First-principles data

* ZrPCl [No. 115], under 1 GPa pressure: DFT (LDA) volume 20.1 Å^3/atom
* HfO2 [Pca21]: PET-OMAD-S (machine-learned potential) volume 10.9 Å^3/atom [observed: HfO2 (P21/c): volume = 11.53 Å³/atom (diffraction)]
* Sr2FeVO6 [No. 123]: DFT-PBEsol volume 11.0 Å^3/atom
* GeSe2, free-standing 2D crystal: DFT-PBEsol electron work function 5.55 eV
* HfWMoC2 [No. 160]: DFT (LDA) calculated bandgap energy 0.00 eV
* RhPtCo3Al10 [Pm], +2.25% biaxial strain in the (001) plane: DFT-PBEsol a-axis length 5.094 Å, b-axis length 4.248 Å, length of lattice vector c 11.37 Å, density 5.143 g/cm3, average nearest-neighbour interatomic distance 2.447 Å, shortest bond length from Co to its first coordination sphere 2.362 Å
* 15R-SiC [R3m], -1.5% biaxial strain in the (0001) plane: DFT-PBEsol me* 0.35 mₑ [observed: unstrained SiC (15R, R3m): electron mass = 1 m_e]
* Eu2Ru5Si9 [No. 139]: PBE+U volume 15.3 Å^3/atom
* CoZnAsBr [R3m], +2.4% biaxial strain in the (0001) plane, other dimensions held: DFT-PBEsol mean density of states in a window of roughly ±0.2 eV centred on EF 0.419 states/eV per atom, mean Fermi velocity ⟨vF⟩ 3.688 10⁵ m/s, strain energy per atom 7.222 meV/atom, mean in-plane stress σ∥ (positive = tensile) 2.493 GPa
* LiInW2O8 [No. 3]: DFT (r2SCAN) (remark: doubtful) directional harmonic mean hole mass ⟨1/mh*⟩⁻¹ 2.683 mₑ
* Ba2SnTiO6 [No. 123], (110)-plane biaxial strain: +1.5%: DFT-PBEsol a-axis length 5.748 Å, length of lattice vector c 4.134 Å, density 6.534 g/cm3, average nearest-neighbour interatomic distance 2.180 Å, shortest bond length from Sn to its first coordination sphere 2.064 Å, distance from Sn to its farthest first-shell neighbor 2.113 Å
* AlInO3 [No. 161], uniaxially strained by -1.5% along [11-20]: DFT (LDA) mean lateral strain ε_lat 0.482 %
* Ba2H3NO6 [No. 189]: DFT-PBEsol static dielectric constant ε0 9.9
* Cr5S8 [P-3m1], at 2 GPa: r2SCAN+rVV10 net magnetization 1.08 μ_B/atom
* Na3P [No. 225]: GW (G₀W₀@PBE) calculated minimum vertical band gap 1.340 eV
* InAlN2 [P3m1], +1% uniaxial strain along [0001]: PET-MAD-S 1.6 (machine-learned potential) strain energy per atom 1.213 meV/atom, axial stress under uniaxial loading (tensile positive) 3.059 GPa
* TiN: DFT-PBE a-axis length 4.249 Å, density 5.356 g/cm3, average nearest-neighbour interatomic distance 2.125 Å [observed: a = 4.244 Å, density = 5.43 g/cm³ (theoretical (fully dense) value)]
* Mg2ZnO3 [No. 71], (001) in-plane biaxial strain of +4.5%, no out-of-plane cell relaxation: PBE0@PBE calculated minimum vertical band gap 5.006 eV
* PbHg3Se2Te2 [No. 8]: PBE+D3(BJ) (remark: doubtful: the gap is so narrow that the bands may be inverted) me* 0.14 mₑ
* Li3NbS4 [No. 215]: DFT-PBEsol a-axis length 6.011 Å, density 1.850 g/cm3, average nearest-neighbour interatomic distance 2.357 Å, shortest bond length from S to its first coordination sphere 2.265 Å, distance from S to its farthest first-shell neighbor 2.511 Å [observed: Li3NbS4 (rock salt): density = 2.92 g/cm³ (powder, mechanochemically prepared, may contain amorphous phase, gas pycnometry)]
* ordered NbAs0.375P0.625 [No. 8]: r2SCAN+rVV10 calculated bandgap energy 0.00 eV
* TaNbN2 [P4/mmm]: DFT-PBE Debye temperature from elastic constants 488.6 K
* GaP [No. 166], (0001)-plane biaxial strain: +0.75%: DFT (r2SCAN) volume 20.9 Å^3/atom [observed: unstrained GaP (F-43m): volume = 20.24 Å³/atom (diffraction)]
* epsilon-Ag2V4O11 [C2/m]: DFT (r2SCAN) maximum atom-resolved spin moment 0.000 μ_B
* LuAgSSe [No. 109]: HSE06@PBE calculated minimum vertical band gap 2.691 eV
* SnSSe, free-standing 2D crystal, under an in-plane biaxial strain of +1.6%: hybrid DFT (HSE06) calculated bandgap energy 1.83 eV
* Rb2SiF6 [No. 225], uniaxially strained by +0.5% along [111]: PET-MAD-S 1.6 (machine-learned potential) volume 16.5 Å^3/atom
* GaAlP2 [P-4m2], +1.5% uniaxial strain along [001]: DFT (LDA) strain energy per atom 1.269 meV/atom, axial stress under uniaxial loading (tensile positive) 1.407 GPa
* ordered K0.5Li0.5HO [No. 6], (100)-plane biaxial strain: -2%: HSE06@PBE calculated minimum vertical band gap 4.792 eV
* Sr2HfZrO6 [P4/mmm]: DFT-PBE (remark: doubtful: it includes the strain energy of another functional's geometry) formation enthalpy -3.32 eV per atom
* Hf2VSe6, free-standing 2D crystal: DFT (r2SCAN) electron work function 5.88 eV
* rosiaite-type CaSb2O6: DFT-PBEsol density 5.215 g/cm3, average nearest-neighbour interatomic distance 2.048 Å, a-axis length 5.270 Å, length of lattice vector c 5.025 Å, average distance from the Ca site to its 6 nearest neighbors 2.395 Å [observed: a = 5.24, c = 5.022 Å (294 K, diffraction)]